DFT results

- A15 V3Ir: DFT-PBEsol volume 13.2 Å³ per atom [lab value: volume 13.70 Å³/atom (diffraction)]
- zinc-blende BeS (F-43m), -0.5% uniaxial strain along [110]: rSCAN volume 14.4 Å³ per atom
- InBNAs (R3m): DFT-r2SCAN volume 13.6 Å³ per atom
- Zn2SeTe (P-4m2): Stillinger-Weber (force field) volume 25.6 Å³ per atom
- B2 CoAl (Pm-3m), +0.75% biaxial strain in the (111) plane: BLYP volume 12.1 Å³ per atom
- MoCu (P4/mmm): MACE-MPA-0 (machine-learned potential) volume 13.9 Å³ per atom
- fcc Ca (Fm-3m): DFT-r2SCAN volume 43.2 Å³ per atom [lab value: volume 43.93 Å³/atom (298 K, diffraction)]
- beta-lead(IV) oxide: DFT-PBEsol volume 14.2 Å³ per atom [lab value: volume 13.88 Å³/atom (diffraction)]